[SevenNet-0 (machine-learned potential)] ZrGe2SiS8 (space group C2/m, No. 12) (remark: doubtful: it relaxed to a cell whose proportions differ from the given one's by over 8%): bulk modulus = 55 GPa
[DFT-LDA] ordered CdS0.6Se0.4 (space group I-4m2, No. 119): bulk modulus = 61 GPa
[DFT (PBE)] Hf3PtS8 (space group R-3m): bulk modulus = 41 GPa
[SevenNet-l3i5 (machine-learned potential)] La2RuAlO6 (space group R-3, No. 148): bulk modulus = 179 GPa
[MACE-MPA-0 (machine-learned potential)] Pd2NiSi6 (space group Immm, No. 71): bulk modulus = 142 GPa
[PET-OMAD-S (machine-learned potential)] pyrite-type PdAs2: bulk modulus = 119 GPa
[MACE-MPA-0 (machine-learned potential)] ordered K0.5Li0.5NbO3 (space group R3, No. 146): bulk modulus = 50 GPa
[DFT (PBEsol)] IrMnCoSi (space group F-43m, No. 216): bulk modulus = 254 GPa
[SevenNet-0 (machine-learned potential)] TiSiO4 (space group C2221): bulk modulus = 15 GPa
[DFT (PBEsol)] Cu (remark: doubtful): bulk modulus = 175 GPa [experiment: bulk modulus 140 GPa (fcc)]
[DFT-LDA] 1T-SnSe2 (space group P-3m1, No. 164): bulk modulus = 38 GPa
[SevenNet-0+D3(BJ) (machine-learned potential)] ordered GaP0.5As0.25Sb0.25 (space group Pmm2, No. 25): bulk modulus = 70 GPa
[DFT (PBE)] rock-salt VN (space group Fm-3m), on the lattice of VC: bulk modulus = 283 GPa [experiment: VN (Fm-3m): bulk modulus 268 GPa (single crystal, film, Voigt-Reuss-Hill average of measured single-crystal elastic constants)]
[GFN1-xTB (tight binding)] Al3P2As (space group Cc): bulk modulus = 69 GPa
[GFN1-xTB (tight binding)] InP (space group R-3m, No. 166): bulk modulus = 50 GPa [experiment: InP (zincblende, F-43m): bulk modulus 72 GPa]
[PET-OMAD-S (machine-learned potential)] TaTi2C2N (space group P-3m1): bulk modulus = 267 GPa